DFT results

Q: What does DFT (r2SCAN) give for Ge2Sb2Te5 in Cm (+3% uniaxial strain along [001], other dimensions held) (remark: doubtful: the gap is so narrow that the bands may be crossed or inverted)?
A: The computed direct band gap is 0.195 eV.
As measured, unstrained Ge2Sb2Te5 (alloy, P-3m1) has an optical gap of 0.5 eV (optical absorption edge).

Task: estimate the hybrid DFT (HSE06) result for Bi2GeSb2Te7 in P3m1, no. 156 (remark: doubtful: the step to a band edge, which was taken from another method's bands, may not hold here).
Answer: computed direct band gap 0.516 eV

Q: What does DFT (PBE) give for RbAgO in I4/mmm?
A: The computed direct band gap is 1.364 eV.

Task: estimate the DFT-LDA result for magnesium oxide (+1.5% biaxial strain in the (111) plane).
Answer: computed direct band gap 4.470 eV
As measured, unstrained MgO (Fm-3m) has a band gap of 7.8 eV.

Q: What does GW (G0W0 from LDA) give for bismuth tellurochloride in P63mc, no. 186 (+1.6% biaxial strain in the (0001) plane)?
A: The computed direct band gap is 1.586 eV.
Measurements on BiTeCl (P63mc) find a band gap of 0.77 eV (an absorption edge that doping may raise slightly, at 5 K, by infrared transmission, on thin flakes).

Q: What does HSE06@PBE give for Li2MgO6Si2 in R-3, no. 148 (at 3 GPa)?
A: The computed direct band gap is 5.763 eV.

Task: estimate the GW (G0W0 from PBE) result for 6H-silicon carbide (started as P63mc (form 2)).
Answer: computed direct band gap 4.061 eV
In experiments on SiC (cubic, F-43m), the smallest direct gap is 6.0 eV (300 K).

Q: What does r2SCAN+rVV10 give for YGaAlN3 (yttrium gallium aluminum nitride) in Cm, no. 8?
A: The computed direct band gap is 2.889 eV.

Task: estimate the DFT (PBE) result for hexagonal zinc telluride in P63mc, no. 186.
Answer: computed direct band gap 1.092 eV
When ZnTe (P63mc) is measured, the band gap is 2.3 eV (nanostructure, micro-photoluminescence of single nanowires at room temperature).

Task: estimate the PBE0@PBE result for ordered W0.25Mo0.75Se2 in P-6m2, no. 187 (+1.5% biaxial strain in the (0001) plane, other dimensions held).
Answer: computed direct band gap 2.455 eV

Task: estimate the HSEsol result for Mo3S3Te5W in Cm, no. 8 (+3.6% shear strain between [010] and [001]).
Answer: computed direct band gap 1.159 eV

Q: What does DFT (PBE) give for Sr3HfTi2O9 (strontium hafnium titanium oxide) in P4/mmm, no. 123 (+4.5% shear strain between [100] and [001]) (remark: doubtful: the cell may not be fully relaxed)?
A: The computed direct band gap is 1.981 eV.

Q: What does HSE06@PBE give for ordered In0.5Ga0.5Se in P-6m2, no. 187?
A: The computed direct band gap is 1.133 eV.

Q: What does HSE06@PBE give for sodium iodide in Fm-3m, no. 225 (at 1 GPa)?
A: The computed direct band gap is 4.734 eV.
When NaI (Fm-3m) at ambient pressure is measured, the band gap is 5.9 eV (300 K, Tl-activated scintillator).

Q: What does DFT-LDA give for BaPbZr2O6 (barium lead zirconium oxide) in Amm2, no. 38?
A: The computed direct band gap is 3.707 eV.

Q: What does DFT (PBE) give for Ca4CBr4 in I4/mmm (on the lattice of Ca4CCl4)?
A: The computed direct band gap is 0.654 eV.

Task: estimate the hybrid DFT (HSE06) result for Sc2InAlN4 in Cmmm.
Answer: computed direct band gap 2.083 eV

Task: estimate the hybrid DFT (HSE06) result for PbSSeSn in P-6m2, no. 187.
Answer: computed direct band gap 1.107 eV

Q: What does HSE06@PBE give for HfZrCl8 in P2?
A: The computed direct band gap is 5.233 eV.

Q: What does hybrid DFT (HSE06) give for HfSn2S3Se3 in P3m1?
A: The computed direct band gap is 1.743 eV.

Q: What does GW (G0W0 from PBE) give for wurtzite GaP in P63mc?
A: The computed direct band gap is 1.863 eV.
Experimentally, GaP (P63mc) has a band gap of 2.19 eV (nanostructure, film, 10 K, photoluminescence excitation).

Task: estimate the GW (G0W0 from PBEsol) result for ordered Na0.75Li0.25Cl in P-43m, no. 215.
Answer: computed direct band gap 7.963 eV

Q: What does GW (G0W0 from PBE) give for zinc-blende Si0.5Ge0.5 in F-43m, no. 216 (+5.4% shear strain between [110] and [001])?
A: The computed direct band gap is 1.955 eV.

Q: What does PBE0@PBE give for yttrium niobate in P21, no. 4?
A: The computed direct band gap is 5.571 eV.
Measurements on YNbO4 (monoclinic fergusonite, C2/c) find a band gap of 4.55 eV (powder, UV-vis diffuse reflectance).